Simulation summary

When C2H3F2NO (space group No. 14) is calculated with r²SCAN+rVV10, the volume is 9 Å³ per atom. When C2H3F2NO (P21/c) is measured, the volume is 10.11 Å³/atom (diffraction).

We ran r2SCAN on Cu2 Dy1 Er1 O2 Se2 (space group No. 99) and found that its formation energy is -2.2 eV per atom.

When Ba3Sc2PuO9 (space group P-3m1) is calculated with r²SCAN+U, the calculated least direct gap is 1.24 eV and the calculated band gap with spin-orbit coupling is 0.94 eV.

We ran r2SCAN on Au1 Mg2 Rh1 (space group No. 225) and found that its interband ε2 (0.5 eV) is 26, its interband ε2 (0.75 eV) is 15, its interband ε2 (1 eV) is 13, its interband ε2 (1.25 eV) is 15, its interband ε2 (1.5 eV) is 15 and its interband ε2 (2 eV) is 9.4.

When Ni3 Pd1 Ti3 (space group No. 176) is calculated with r2SCAN, the mean interband ε2 from 800 to 2500 nm is 37.

We ran r2SCAN on Sr2Au2Ge (space group C2/m) and found that its states at the Fermi level is 0.43 per eV per atom.

We ran r2SCAN on CrP4 (space group Cc) and found that its plasma frequency is 1.82 eV, its rms Fermi velocity is 2.72 ×10⁵ m/s, its resistivity times mean free path is 47.4 ×10⁻¹⁶ Ω m², its lowest plasma frequency is 0.74 eV, its highest plasma frequency is 2.40 eV and its resistivity times mean free path along best axis is 29.2 ×10⁻¹⁶ Ω m².

We ran r2SCAN on In1 Pd4 Sn3 Sr2 (space group No. 115) and found that its interband ε2 (0.5 eV) is 71, its interband ε2 (0.75 eV) is 48, its interband ε2 (1 eV) is 30, its interband ε2 (1.25 eV) is 21, its interband ε2 (1.5 eV) is 18 and its interband ε2 (2 eV) is 9.1.

We ran r2SCAN on Zr2CuAl (space group Amm2) and found that its resistivity times mean free path along worst axis is 23.9 ×10⁻¹⁶ Ω m².

When La3 Mg3 Pd2 Pt1 (space group No. 189) is calculated with r2SCAN, the permittivity at 633 nm (ε1) is -9.2 and the permittivity at 633 nm (ε2) is 14.

We ran r²SCAN+rVV10 on CsRbSeS (space group P3m1) and found that its mean Bader basin volume (Cs) is 41.0 Å³, its mean Bader basin volume (Rb) is 29.1 Å³, its mean Bader basin volume (Se) is 40.9 Å³ and its mean Bader basin volume (S) is 35.4 Å³.

When Co1 O8 Tc2 Tl1 (space group No. 12) is calculated with HSE06, the calculated gap of one spin is 3.79 eV.